First-principles data

| crystal | space group | system | functional | remark | result | lab value |
|---|---|---|---|---|---|---|
| Ge3As2P | C2/m, monoclinic | temperature: 300 | Boltzmann equation in the hybrid HSE06+D3 | relaxed again to an a axis 9% shorter than its try's | orientationally averaged κph at T = 300 K from the BTE with HSE06 force constants 15.29 W/(m·K); HSE06 Boltzmann-transport lattice thermal conductivity κl along the poorest-conducting direction at 300 K 3.92 W/(m·K); κL anisotropy (max/min) at 300 K from the HSE06 phonon BTE 7.25; HSE06-BTE average phonon linewidth normalized by frequency at 300 K 0.40 %; proportion of lattice thermal conductivity due to interband phonon tunnelling at 300 K (Boltzmann transport, HSE06) 0.00 % | - |
| wurtzite BeO | - | - | r2SCAN+rVV10 | - | cell volume per atom 6.8 Å^3/atom | volume = 6.90 Å³/atom (diffraction) |
| AlCdSbS | R3m, rhombohedral | - | DFT-HSE06 | - | cell volume per atom 27.4 Å^3/atom | - |
| ThHf2Co9 | R-3m | - | DFT-r2SCAN | - | crystallographic density Dx 11.22 g/cc; decomposition energy (negative if stable) 35 meV/atom; cohesion energy 5.26 eV atom⁻¹; DOS at the Fermi level 1.05 per eV per atom | - |